DFT results

PBE predicts that the tungsten molybdenum rhenium sulfide W2MoReS8 [Pmm2, orthorhombic] has a calculated VBM–CBM gap of 0.00 eV. MACE-MPA-0 (machine-learned potential) predicts that ScNbO4 (scandium orthoniobate) [P-4m2, tetragonal] (remark: without LO-TO splitting) has a top zone-centre optical mode of 613 1/cm. PBE gives BaPbRu2O6 [P4/mmm] a unit-cell parameter a of 4.024 Å, a cell length c of 7.994 Å, a mass density of 8.245 g/cm^3 and a mean nearest-neighbour distance of 2.165 Å. rSCAN predicts that HfZr2GeO8 [P2/m, monoclinic] has an electron band mass of 0.66 m_e. PET-OMAD-S (machine-learned potential) gives Sn4GeC3 [P-43m, cubic] a Vickers hardness (empirical model) of 7.845 GPa, a longitudinal sound speed in the polycrystalline material of 5.103 km s⁻¹, a transverse elastic wave velocity in the polycrystal of 2.833 km s⁻¹ and an elastic-constant Debye temperature TD of 353.9 K. rev-vdW-DF2 gives the tin mercury sulfide SnHgS2 [P-6m2, hexagonal] a V/N of 30.0 Å^3/atom. r2SCAN gives AlB2N3 [Cmc2_1, orthorhombic] (external pressure of 8 GPa) a calculated minimum direct band gap of 5.226 eV. PBE predicts that CsTlP2S6 [Imm2, orthorhombic] ((100)-plane biaxial strain: +2.4%) has a calculated VBM–CBM gap of 1.74 eV. HSE06@PBE predicts that ordered Mg0.75Zn0.25S [Cmmm, orthorhombic] has a calculated minimum direct band gap of 2.526 eV. PET-OMat-S (machine-learned potential) predicts that fluorite-type CoSi2 [Fm-3m] (remark: without LO-TO splitting) has a top zone-centre optical mode of 342 1/cm. SevenNet-0 (machine-learned potential) gives half-Heusler MnPtSn [F-43m, cubic] ((111)-plane biaxial strain: -2%) a V/N of 19.8 Å^3/atom. In experiments on unstrained MnPtSn (F-43m), the volume is 20.47 Å³/atom (diffraction). LDA gives the tin antimonide Sn3Sb [Pmmm, orthorhombic] a calculated VBM–CBM gap of 0.00 eV. HSE06@PBE predicts that Mg2HfGeO6 [R3, rhombohedral] (biaxially strained by +2.25% in the (0001) plane, cell otherwise fixed) has a calculated minimum direct band gap of 4.962 eV. PBEsol gives an atomically thin sheet of ZrSeTe a unit-cell parameter a of 3.802 Å, a mean nearest-neighbour distance of 2.735 Å, a vertical distance between the top and bottom atoms of 3.383 Å, a minimum distance from Te to its nearest neighbors of 2.898 Å and a longest Te bond length in the first coordination shell of 2.898 Å. WC predicts that ordered Ba0.5Ca0.5ZrO3 [Cmmm, orthorhombic] has a calculated VBM–CBM gap of 3.12 eV. PBE gives CoPt3AgCd3 intermetallic [P4mm, tetragonal] (at the lattice parameters of CoAu3AgCd3) a magnetic moment per atom of 0.22 μB/atom. PBEsol predicts that Sn3SeTe2 [I4/mmm, tetragonal] (strained +5.4% in shear between [001] and [100]) has a mean nearest-neighbour distance of 3.021 Å, a minimum distance from Se to its nearest neighbors of 2.955 Å and a longest Se bond length in the first coordination shell of 3.094 Å. PBE predicts that ordered PdGe0.5Si0.5 [P4/mmm, tetragonal] has a density of states N(E) averaged over approximately EF ± 0.2 eV of 0.435 states/eV per atom, a mean carrier speed at the Fermi energy of 7.627 10⁵ m/s, a G_VRH of 21.99 GPa, a VRH-averaged elastic modulus E of 62.65 GPa, a single-crystal elastic constant C11 of 168.3 GPa and a single-crystal elastic constant C12 of 118.9 GPa. r2SCAN+D3(BJ) predicts that ordered Sb0.5P1.5In [P-6m2, hexagonal] (at the lattice parameters of SbIn2As3) (remark: doubtful) has a density of states N(E) averaged over approximately EF ± 0.2 eV of 0.408 states/eV per atom. BLYP predicts that beta-iron monoboride ((001)-plane biaxial strain: -1.6%) has a density of states N(E) averaged over approximately EF ± 0.2 eV of 0.805 states/eV per atom, a spin polarization ratio near the Fermi energy of -76.40 % and a largest on-site spin moment of 1.156 μB. Experimentally, unstrained FeB (Pnma) has an ordered moment of 1.1 μB (for Fe, 4 K, magnetisation). r2SCAN0 predicts that C40 moly disilicide has a calculated VBM–CBM gap of 1.34 eV. PET-OMat-S (machine-learned potential) predicts that the lead phosphide PbP [Fm-3m, cubic] (external pressure of 4 GPa) has a G_VRH of 28.78 GPa, a VRH-averaged elastic modulus E of 76.86 GPa, a single-crystal elastic constant C11 of 141.2 GPa, a single-crystal elastic constant C12 of 45.98 GPa, a single-crystal elastic constant C44 of 20.30 GPa and a Poisson's ratio (Voigt–Reuss–Hill average) of 0.335. SevenNet-l3i5 (machine-learned potential) predicts that PdNiIn2 intermetallic [P2_1/m, monoclinic] has a G_VRH of 21.55 GPa and a VRH-averaged elastic modulus E of 60.45 GPa. AM05 gives ordered NaMnP0.5As0.5 [P4mm, tetragonal] (opposite spins on successive (100) layers) a largest on-site spin moment of 2.977 μB.